| crystal | space group | case | functional | volume [A^3/atom] | measured |
|---|---|---|---|---|---|
| rock salt SnSe | Fm-3m, No. 225 | +2% biaxial strain in the (001) plane | r2SCAN meta-GGA | 28 | unstrained SnSe (Fm-3m): volume = 27.27 Å³/atom (diffraction) |
| Cd2PbSSe2 | P-3m1, No. 164 | - | DFT (PBE) | 25 | - |
| Ga3MnMg2 | Cmcm, No. 63 | - | DFT (PBE) | 17 | - |
| Ag2Fe3TeO8 | P-1, No. 2 | - | PBE+U | 13 | - |
| Zr4S5TeSe2 | Cm, No. 8 | - | optB88-vdW | 25 | - |
| PdNiGeSi | Pm | - | DFT (PBEsol) | 14 | - |
| CuZr3 | Pm-3m, No. 221 | - | PET-OMat-S (machine-learned potential) | 20 | - |
| Li2P3 | C2/m, No. 12 | - | DFT-LDA | 18 | - |
| anti-CdI2-type Ag2O | - | -2% uniaxial strain along [11-20] | DFT (PBEsol) | 14 | unstrained Ag2O (Pn-3m): volume = 17.50 Å³/atom (diffraction) |
| Zn5Mg3O8 | Imm2, No. 44 | -0.75% biaxial strain in the (010) plane | DFT (PBE) | 13 | - |
| GaInAs2 | P3m1, No. 156 | - | PET-MAD-S 1.6 (machine-learned potential) | 26 | - |
| SnZnLi2S4 | I-42m, No. 121 | +0.75% uniaxial strain along [100] | PET-OMAD-S (machine-learned potential) | 21 | - |
| Al12Sb3PAs8 | Cm, No. 8 | +1.5% biaxial strain in the (001) plane | GFN1-xTB (tight binding) | 23 | - |
| AlFeBi2O6 | P4/mmm, No. 123 | - | DFT (PBE) | 11 | - |
| PtZrSi | F-43m, No. 216 | - | DFT-LDA | 18 | PtZrSi (Pnma): volume = 16.17 Å³/atom (295 K, diffraction) |
| AlInZnO4 | Imma, No. 74 | -4.5% uniaxial strain along [010] | r2SCAN meta-GGA | 11 | - |
| AlGa3As4 | P-4m2, No. 115 | - | GFN1-xTB (tight binding) | 23 | - |
| FeSO4 | Pnma, No. 62 | +1% uniaxial strain along [001] | MACE-MPA-0 (machine-learned potential) | 13 | unstrained FeSO4 (Pnma): volume = 11.81 Å³/atom (293 K, diffraction) |
| Ga5PSb4 | P4/mmm, No. 123 | - | DFT-LDA | 20 | - |
| TiMo2 | Fmmm | +1.5% biaxial strain in the (010) plane | MACE-MPA-0 (machine-learned potential) | 16 | - |
| Zr2Hf3O10 | I4/mmm, No. 139 | +1.5% biaxial strain in the (001) plane | r2SCAN meta-GGA | 11 | - |
| Ga2InScO6 | R3, No. 146 | -3.6% uniaxial strain along [1-100] | MACE-MPA-0 (machine-learned potential) | 11 | - |
| M'-TaYO4 | - | - | DFT (PBEsol) | 12 | volume = 12.22 Å³/atom (diffraction) |
| NbPb2ScO6 | Amm2, No. 38 | -1.5% biaxial strain in the (100) plane | DFT (PBE) | 14 | - |